Computed values

Calculations on Fe5Co3B4 [Cm] (-2.4% equibiaxial strain in (010)) with MACE-MPA-0 (machine-learned potential) yield an energy relative to the unstrained cell of 16.02 meV/atom and a mean in-plane stress, positive in tension of -12.51 GPa. With PBE, we obtain for MgYAuSn [F-43m] a density of 7.762 g/cm³, a mean distance to the nearest neighbour of 3.100 Å, a lattice constant a of 7.160 Å and a mean distance from the Sn site to its 8 nearest neighbours of 3.100 Å. With PBEsol, we obtain for CuAu-ordered Ga2AsP a density of 4.775 g/cm³, a mean distance to the nearest neighbour of 2.388 Å, a lattice constant a of 3.923 Å, a lattice constant c of 5.545 Å and a mean distance from the P site to its 4 nearest neighbours of 2.373 Å. With PBEsol, we obtain for NiCdGa4Bi4 [C222] an energy of formation of 0.09 eV/atom. With PBE, we obtain for Li2CuN [P3m1] (+4.5% uniaxial strain along [11-20], other dimensions held) a density of states within about 0.2 eV of the Fermi level of 0.074 states/eV per atom, an energy relative to the unstrained cell of 7.727 meV/atom and a uniaxial stress, positive in tension of 4.432 GPa. Calculations on Mg3ZnCd2S3Se3 [Cm] (-1.5% [010] uniaxial strain) with GLLB-SC yield a mean electron mass of 0.21 m_e. Calculations on HfZrGe2O8 [Cm] with MACE-MPA-0 (machine-learned potential) yield an energy of formation of -2.64 eV/atom. With PBE, we obtain for B2HfO5 [P21/c] (+2.25% shear strain between [001] and [010]) a mean distance to the nearest neighbour of 1.539 Å, a shortest distance from O to its first shell of neighbours of 1.428 Å and a longest distance from O to its first shell of neighbours of 1.546 Å. With PBEsol, we obtain for CaZn3O4 [R3m] (-1.2% uniaxial strain along [11-20]) a volume of 12.9 Å³/atom. Calculations on Nb [Im-3m] with r2SCAN yield a volume of 18.0 Å³/atom. Measurements on it find a volume of 18.56 Å³/atom (diffraction). Calculations on Sn2PI [Pmc21] (-2.25% biaxial strain in the (100) plane) with rev-vdW-DF2 yield a longest distance from Sn to its first shell of neighbours of 2.692 Å and a strain normal to the (100) plane of 1.850 %. Calculations on InAlPSb [P3m1] (in the unit cell of InAlAsSb) with PBE+D3(BJ) yield an elastic constant C44 of 22.94 GPa, a Poisson's ratio (Hill average) of 0.237, a longitudinal speed of sound in a polycrystal of 4.418 km/s, a transverse speed of sound in a polycrystal of 2.592 km/s and an elastic Debye temperature of 278.6 K. Calculations on SnGeO4 [Cmmm] with rev-vdW-DF2 yield a computed smallest direct gap of 0.588 eV. With PBE, we obtain for GaAl3O6 [R-3] (R-3 order with 12% unlike pairs) a density of 4.508 g/cm³, a mean distance to the nearest neighbour of 1.882 Å, a lattice constant a of 4.870 Å and a lattice constant c of 26.55 Å. With rev-vdW-DF2, we obtain for Zr2SeTe3 [P3m1] (under biaxial strain of +1% in the (0001) plane, other dimensions fixed) a mean distance to the nearest neighbour of 2.860 Å, a shortest distance from Zr to its first shell of neighbours of 2.721 Å and a longest distance from Zr to its first shell of neighbours of 2.964 Å. Calculations on VTaNb2N4 [R-3m] with PBEsol yield an energy of formation of -1.15 eV/atom. Calculations on WMoSe4 [P-6m2] (+0.8% equibiaxial strain in (0001)) with PBE+D3(BJ) yield a volume of 20.1 Å³/atom. With WC, we obtain for CaZrO3 [I4/mcm] (remark: doubtful: it includes the strain energy of another functional's geometry) an energy relative to the Pm-3m structure of -126.2 meV/atom. Calculations on CdHgSe2 [P3m1] (-0.5% biaxial strain in the (0001) plane) with r2SCAN yield a lattice constant a of 4.341 Å, a lattice constant c of 7.148 Å, a density of 6.704 g/cm³, a mean distance to the nearest neighbour of 2.662 Å, a shortest distance from Se to its first shell of neighbours of 2.654 Å and a longest distance from Se to its first shell of neighbours of 2.680 Å. Calculations on LuSc2N3 [Immm] (+1.6% [001] uniaxial strain) with WC yield a computed band gap of 0.00 eV. Calculations on In6GaAlN8 [Pm] with GFN1-xTB (tight binding) yield a bulk modulus of 81 GPa. With PBE, we obtain for ZrNbNi2Si4 [Pmmm] (remark: doubtful: it includes the strain energy of another functional's geometry) an energy of formation of -0.23 eV/atom. Calculations on TaW [Cmmm] (-1.2% biaxial strain in the (001) plane) with PET-OMat-S (machine-learned potential) yield a lowest optical phonon at the zone centre (negative if imaginary) of 125.5 cm⁻¹. With PET-OMAD-S (machine-learned potential), we obtain for TaNb3N4 [Pmm2] (-3% equibiaxial strain in (001)) an energy relative to the unstrained cell of 33.88 meV/atom and a mean in-plane stress, positive in tension of -17.88 GPa.